Simulation summary

pseudobrookite-type magnesium dititanate by LDA -> cell parameter a 3.703 angstrom, unit cell dimension b 9.627 angstrom, cell length c 9.883 angstrom, mass density 3.771 g/cm3, avg. NN distance rNN 1.875 angstrom, minimum distance between any two atoms 1.799 angstrom [lab value: a = 3.745, b = 9.728, c = 9.99 Å (diffraction, on the paper's own axes), density = 3.66 g/cm³]
mixed-valence perovskite CsAuCl₃ by GGA-PBEsol -> enthalpy of formation -1.11 eV atom⁻¹
MgTiCo₆C₂ (P4/mmm, #123), neutral antisite Ti on the Co sublattice (site 1 of 3), simulation box of 40 atoms by GGA-PBEsol -> average outward breathing displacement of the defect's nearest neighbours 0.075 angstrom, maximum host-atom displacement Δr_max 0.087 angstrom
Be₂YNbSi₂ (P3̄m1, #164) by GGA-PBE -> enthalpy of formation -0.56 eV atom⁻¹
hcp yttrium (101̄1), 10.9 Å slab by GGA-PBE -> theoretical energy gap 0.00 eV [lab value: bulk Y (α, P63/mmc): band gap = 0 eV (a metal, no gap)]
Mg₇CdS₄Te₂Se₂ (Pm, #6) by PET-MAD-S 1.6+D3(BJ) (machine-learned potential) -> transverse wave speed cT in a polycrystalline solid 2.310 km s⁻¹, ΘD (elastic) 261.0 K
ZB indium monophosphide (110), 10.5 Å slab by PBE0@PBE -> E_vac − E_VBM 5.92 eV [lab value: ionisation energy = 5.69 eV (zincblende, (110) face, 300 K, photoemission)]
ZrSnS₂Se₂ (P3m1, #156), In replacing Sn, substitution level 1/4 by PBE+D3(BJ) -> cell parameter a 3.698 angstrom, average distance from the impurity site to the 6 nearest atoms 2.679 angstrom
W₃MoSe₄Te₄ (Cm, #8), Sb replacing Te (site 1 of 4), 12.5% Sb doping by LDA (remark: doubtful) -> total magnetic moment per cell 0.470 μ_B, maximum spin magnetic moment on a single atom 0.090 μ_B
chalcopyrite copper gallium ditelluride (110), 4.3 Å slab by GGA-PBE -> avg. NN distance rNN 2.559 angstrom, distance between the top and bottom atomic planes of the slab 2.882 angstrom, minimum distance between any two atoms 2.530 angstrom
Ti₂CN (I4₁/amd, #141) by GGA-PBE -> density of states within about 0.4 eV of the Fermi energy 0.306 states/eV per atom
PbSnSSe (112̄0) (R3m, #160), 6.4 Å slab by GGA-PBE -> electron affinity (EA) 3.91 eV
AgInSSe (112̄0) (R3m, #160), 5.8 Å slab by GGA-PBEsol -> workfunction 4.82 eV
cubic double perovskite Ba₂CaMoO₆ by GGA-PBEsol -> volume 14.6 Å^3/atom [lab value: volume = 14.71 Å³/atom (diffraction)]
GeSiN₂O (Cm, #8) by GGA-PBEsol (remark: doubtful: it includes the strain energy of another functional's geometry) -> enthalpy of formation -1.17 eV atom⁻¹
ScAlIn₂O₆ (R3, #146) by LDA -> theoretical energy gap 2.54 eV
monoclinic Cr3Se4 (C2/m), (001) surface, 17.2 Å film by GGA-PBE -> magnetization M 1.43 μB/atom
Ho3ScN4 (Pm-3m), neutral N vacancy (next to 6 Ho), 32-atom cell, from the pure elements by GGA-PBEsol (remark: not the ground state; doubtful: the cells may be in different spin or electronic states, so their differences needn't come from the stated change) -> formation energy E_f 4.35 eV
Cd2ZnTe3 (Cm), In substituting for Zn, 1 in 5 by LDA (remark: doubtful: it includes the strain energy of another functional's geometry) -> substitution energy E_sub 1.00 eV
O3-type sodium thiochromite (112̄0) (R3̄m, #166), 5.3 Å slab by GGA-PBE -> theoretical energy gap 0.00 eV
In₂AgAu₅O₄ (Pm, #6) by GGA-PBE (remark: doubtful: the cell and its end members may not have kept one structure) -> enthalpy of mixing ΔH_mix from the Pmma end members InAu₃O₂ and InAg₃O₂ -6.236 meV per atom
Zr2NbN3 (P-3m1), (10-10) surface, 11.0 Å film by GGA-PBEsol -> avg. NN distance rNN 2.138 angstrom, distance between the top and bottom atomic planes of the slab 9.772 angstrom, minimum distance between any two atoms 1.957 angstrom
WAlN₂ (112̄0) (P3m1, #156), 5.9 Å slab by AM05 -> E_vac − E_VBM 3.72 eV
Ag2F (P-3m1), (11-20) surface, 4.3 Å film by r²SCAN (remark: doubtful: it includes the strain energy of another functional's geometry) -> E_surf 0.81 J m⁻²
CoPdSi2 (P21) by SevenNet-0 (machine-learned potential) (remark: without LO-TO splitting) -> highest optical phonon frequency at Γ 358 cm-1
RuRh₃ (Pm3̄m, #221) by PET-OMAD-S (machine-learned potential) -> volume 13.4 Å^3/atom
FeCoPd₄ (Cm, #8) by r²SCAN -> magnetization M 1.09 μB/atom
MgZn₂O₃ (P3m1, #156), neutral Zn vacancy (site 4 of 4), simulation box of 36 atoms by r²SCAN (remark: doubtful: the moment doesn't fit the electron count, so bands are partly filled on this k-mesh) -> total magnetic moment per cell 1.841 μ_B, maximum spin magnetic moment on a single atom 0.347 μ_B
InGa4As5 (R3m), (11-20) surface, 8.1 Å film by LDA (remark: doubtful: it includes the strain energy of another functional's geometry) -> E_surf 0.72 J m⁻²
zinc-blende ZnSe (F-43m), (110) surface, 11.8 Å film by LDA -> E_vac − E_VBM 5.79 eV [lab value: ionisation energy = 6.82 eV ((110) face, photothreshold)]
AgTlSe (010) (Pnma, #62), 11.5 Å slab by LDA -> E_vac − E_VBM 5.06 eV
Ta2TiMoC2 (P3m1), W substituting for Ti, 1 in 4 by GGA-PBEsol -> density of states within about 0.4 eV of the Fermi energy 0.410 states/eV per atom